Computed values

PBEsol predicts that Co3Ga2Mn3N2 (Pmmm) (-2% biaxial strain in the (100) plane) has a d_max from Co to its first coordination shell of 1.822 Å and an out-of-plane strain normal to (100) of 1.169 %.
PBE gives Hg4S3Se (P3m1) a volume per atom of 28.0 Å^3/atom.
PBEsol gives SrCaTi2O6 (I-42m) (+0.8% biaxial strain in the (001) plane) a lattice parameter a of 5.456 Å, a unit-cell parameter c of 7.773 Å, a density of 4.585 g/cc, a ⟨d_NN⟩ of 2.063 Å, a shortest O nearest-neighbour distance of 1.943 Å and a d_max from O to its first coordination shell of 1.961 Å.
CHGNet 0.3.0 (machine-learned potential) gives BaN8Si4Sr3 (Cm) (+3% biaxial strain in the (001) plane) a strain-induced change in total energy of 11.87 meV/atom and a mean in-plane stress (negative in compression) of 4.059 GPa.
rev-vdW-DF2 predicts that GeO2Sn (P4/nmm) (+1.5% biaxial strain in the (001) plane) (remark: without LO-TO splitting) has a top zone-centre optical mode of 509 1/cm.
PBEsol gives cubic Ag2O (Pn-3m) a volume per atom of 17.4 Å^3/atom. Measurements on it find a volume of 17.98 Å³/atom (diffraction).
PBE gives GePt4Si3 (Pm) (-1.2% uniaxial strain along [100]) an electronic DOS in a window of about ±0.2 eV centered on the Fermi energy of 0.228 states/eV per atom, a strain-induced change in total energy of 1.240 meV/atom and a uniaxial stress (+ tensile, − compressive) of -2.063 GPa.
vdW-DF-cx predicts that MgO2Zn (P4/mmm) (remark: without LO-TO splitting) has a top zone-centre optical mode of 489 1/cm.
BLYP predicts that Bi2FeLuO6 (R-3) (at 20 GPa) has an electronic DOS in a window of about ±0.2 eV centered on the Fermi energy of 0.402 states/eV per atom, a spin polarization around the Fermi energy of -99.79 % and a largest local spin magnetic moment μ_spin of 0.887 μ_B.
PBE+D3(BJ) predicts that Cd4SeTe3 (P-43m) (+1.5% biaxial strain in the (111) plane) has a strain-induced change in total energy of 2.988 meV/atom and a mean in-plane stress (negative in compression) of 0.961 GPa.
SCAN gives C3NbSi2 (I-4m2) an electronic DOS in a window of about ±0.2 eV centered on the Fermi energy of 0.440 states/eV per atom.
r2SCAN gives PbMoS2Se2 (Cm) a calculated band-gap energy of 0.00 eV.